{"formula": "cinnabar-type HgSe", "sg": "P3221", "experiment": "HgSe (F-43m): band gap 0.0 eV (zero-gap material)", "xc": "DSH", "theoretical largest energy gap near the Fermi level [eV]": 1.970, "theoretical energy gap between occupied and unoccupied states [eV]": 1.970}
{"formula": "MoI3", "sg": "Pmmn", "case": "Se substituting for I (site 2 of 4), 1 in 24", "xc": "RS-DDH", "theoretical largest energy gap near the Fermi level [eV]": 1.413, "theoretical energy gap between occupied and unoccupied states [eV]": 1.413, "net spin magnetic moment per cell [Bohr magnetons]": 1}
{"formula": "2H-MoTe2", "experiment": "band gap 1.0 eV (2H)", "xc": "DFT-LDA", "theoretical largest energy gap near the Fermi level [eV]": 0.735, "theoretical energy gap between occupied and unoccupied states [eV]": 0.735}
{"formula": "Mn3WO6", "sg": "R3", "experiment": "ordered moment 4.4 μB (Ni3TeO6-type, for Mn, 5 K, neutron powder diffraction)", "xc": "HSE", "theoretical largest energy gap near the Fermi level [eV]": 3.208, "theoretical energy gap between occupied and unoccupied states [eV]": 3.208, "maximum local spin moment [Bohr magnetons]": 4.391}
{"formula": "RhYZn4", "sg": "F-43m", "case": "La atom occupying an Y lattice site, substitution level 1/4", "xc": "HSE", "theoretical largest energy gap near the Fermi level [eV]": 0.349, "theoretical energy gap between occupied and unoccupied states [eV]": 0.349}
{"formula": "BaSrGa4O8", "sg": "P-31m", "case": "neutral Li interstitial, 42-atom cell", "xc": "HSE", "theoretical largest energy gap near the Fermi level [eV]": 4.399, "theoretical energy gap between occupied and unoccupied states [eV]": 0.000}
{"formula": "BeSe2Zn", "sg": "P-4m2", "case": "neutral Zn vacancy, supercell of 32 atoms", "xc": "BLYP", "remark": "doubtful: the moment doesn't fit the electron count, so bands are partly filled on this k-mesh", "theoretical largest energy gap near the Fermi level [eV]": 2.317, "theoretical energy gap between occupied and unoccupied states [eV]": 0.000}
{"formula": "Ga8Te3Se5", "sg": "Pm", "xc": "optB86b-vdW", "theoretical largest energy gap near the Fermi level [eV]": 0.506, "theoretical energy gap between occupied and unoccupied states [eV]": 0.506}
{"formula": "Cd2MgTe6Zn3", "sg": "Pmm2", "xc": "SOGGA11-X", "theoretical largest energy gap near the Fermi level [eV]": 3.551, "theoretical energy gap between occupied and unoccupied states [eV]": 3.551}
{"formula": "Na3NbSe4", "sg": "I-43m", "xc": "r2SCAN+D3(BJ)", "theoretical largest energy gap near the Fermi level [eV]": 1.582, "theoretical energy gap between occupied and unoccupied states [eV]": 1.582}
{"formula": "elpasolite AlH6K2Li", "case": "Na atom occupying a K lattice site, substitution level 1/8", "xc": "r2SCAN0", "theoretical largest energy gap near the Fermi level [eV]": 4.670, "theoretical energy gap between occupied and unoccupied states [eV]": 4.670}
{"formula": "zinc-blende BrLi", "case": "S atom occupying a Br lattice site, substitution level 1/27", "experiment": "undoped BrLi (rock salt, Fm-3m): band gap 7.6 eV (mostly low-temperature values)", "xc": "DD-r2SCANH", "remark": "doubtful", "theoretical largest energy gap near the Fermi level [eV]": 4.120}
{"formula": "B-Nb2O5", "experiment": "Nb2O5 (phase not stated): band gap 3.4 eV (n-type)", "xc": "r²SCAN", "theoretical largest energy gap near the Fermi level [eV]": 3.051, "theoretical energy gap between occupied and unoccupied states [eV]": 3.051}
{"formula": "wurtzite InP", "case": "Ge atom occupying a P lattice site, substitution level 1/18", "experiment": "InP (P63mc): band gap 1.42 eV (nanostructure, 300 K, photoluminescence)", "xc": "AM05", "theoretical largest energy gap near the Fermi level [eV]": 0.444, "theoretical energy gap between occupied and unoccupied states [eV]": 0.000}
{"formula": "BiB2O4F", "sg": "P32", "experiment": "band gap 4.43 eV (powder, 295 K, UV-Vis diffuse reflectance)", "xc": "HSE", "theoretical largest energy gap near the Fermi level [eV]": 6.023, "theoretical energy gap between occupied and unoccupied states [eV]": 6.023}
{"formula": "AgCdCsTe2", "sg": "I-4m2", "case": "Bi atom occupying a Te lattice site, with 10% bismuth", "xc": "r²SCAN", "theoretical largest energy gap near the Fermi level [eV]": 0.825, "theoretical energy gap between occupied and unoccupied states [eV]": 0.340}
{"formula": "Co5Nb4Sb5", "sg": "I-4", "xc": "HSE", "theoretical largest energy gap near the Fermi level [eV]": 1.498, "theoretical energy gap between occupied and unoccupied states [eV]": 1.498}
{"formula": "Al5As4InP2", "sg": "P1", "case": "neutral As vacancy (site 3 of 4), supercell of 24 atoms", "xc": "DD-RSH-CAM", "theoretical largest energy gap near the Fermi level [eV]": 1.009, "theoretical energy gap between occupied and unoccupied states [eV]": 0.000}
{"formula": "Al5AsGaP5", "sg": "P3m1", "xc": "DSH", "theoretical largest energy gap near the Fermi level [eV]": 2.153, "theoretical energy gap between occupied and unoccupied states [eV]": 2.153}
{"formula": "Ga2Se5", "sg": "I4/m", "case": "Si substituting for Ga, 1 in 8", "xc": "HSE", "theoretical largest energy gap near the Fermi level [eV]": 2.191, "theoretical energy gap between occupied and unoccupied states [eV]": 0.000}
{"formula": "CdGe2MgP4", "sg": "I-4", "case": "Ag atom occupying a Cd lattice site, substitution level 1/5", "xc": "HSE", "remark": "doubtful: the moment doesn't fit the electron count, so bands are partly filled on this k-mesh", "theoretical largest energy gap near the Fermi level [eV]": 1.457, "theoretical energy gap between occupied and unoccupied states [eV]": 0.000, "net spin magnetic moment per cell [Bohr magnetons]": 0.750, "maximum local spin moment [Bohr magnetons]": 0.107}
{"formula": "Ba2In2O5", "sg": "P4/mmm", "experiment": "Ba2In2O5 (Ima2): optical gap 2.94 eV (at an unstated temperature, by diffuse reflectance spectroscopy, on a polycrystal)", "xc": "DSH", "theoretical largest energy gap near the Fermi level [eV]": 2.341, "theoretical energy gap between occupied and unoccupied states [eV]": 2.341}
{"formula": "AcK2LaS4", "sg": "P2/m", "case": "Zr atom occupying a La lattice site, substitution level 1/4", "xc": "HSE", "theoretical largest energy gap near the Fermi level [eV]": 2.647, "theoretical energy gap between occupied and unoccupied states [eV]": 0.714, "net spin magnetic moment per cell [Bohr magnetons]": 1, "maximum local spin moment [Bohr magnetons]": 0.562}
{"formula": "InGa2P2As", "sg": "P3m1", "xc": "optB86b-vdW", "theoretical largest energy gap near the Fermi level [eV]": 0.555, "theoretical energy gap between occupied and unoccupied states [eV]": 0.555}
{"formula": "AgCdLaP2", "sg": "P3m1", "xc": "DFT-LDA", "theoretical largest energy gap near the Fermi level [eV]": 0.670, "theoretical energy gap between occupied and unoccupied states [eV]": 0.670}
{"formula": "MoO6Sc3", "sg": "R-3", "case": "Hf atom occupying a Sc lattice site, substitution level 1/12", "xc": "GGA-PBEsol", "theoretical largest energy gap near the Fermi level [eV]": 0.372}
{"formula": "Cl3IPdRb2", "sg": "Amm2", "case": "neutral Cl vacancy (site 1 of 2), supercell of 28 atoms", "xc": "HSE", "remark": "doubtful", "theoretical largest energy gap near the Fermi level [eV]": 1.489}
{"formula": "BaO8Cl2", "sg": "Fddd", "xc": "HSE", "theoretical largest energy gap near the Fermi level [eV]": 8.058, "theoretical energy gap between occupied and unoccupied states [eV]": 8.058}
{"formula": "Al4N3P", "sg": "Cmc21", "case": "neutral N vacancy (site 1 of 2), supercell of 48 atoms", "xc": "HSE", "theoretical largest energy gap near the Fermi level [eV]": 1.159, "theoretical energy gap between occupied and unoccupied states [eV]": 1.159, "net spin magnetic moment per cell [Bohr magnetons]": 1, "maximum local spin moment [Bohr magnetons]": 0.054}
{"formula": "Cd8SSeTe6", "sg": "Cm", "case": "neutral Te vacancy (site 5 of 6), 32-atom cell", "xc": "evGW0@PBEsol", "theoretical largest energy gap near the Fermi level [eV]": 1.175, "theoretical energy gap between occupied and unoccupied states [eV]": 1.175}
{"formula": "Ag2BiK4Sb", "sg": "Amm2", "case": "neutral K vacancy (site 2 of 2), supercell of 32 atoms", "xc": "HSE", "theoretical largest energy gap near the Fermi level [eV]": 1.323, "theoretical energy gap between occupied and unoccupied states [eV]": 0.000, "maximum local spin moment [Bohr magnetons]": 0.155}
{"formula": "Bi2Se3", "sg": "P-1", "case": "neutral Bi vacancy (site 2 of 2), 30-atom cell", "experiment": "undoped Bi2Se3 (phase not stated): band gap 0.3 eV (approximate value)", "xc": "HSE", "remark": "doubtful: the k-mesh, or the interpolation on it, may be too coarse", "theoretical largest energy gap near the Fermi level [eV]": 1.415}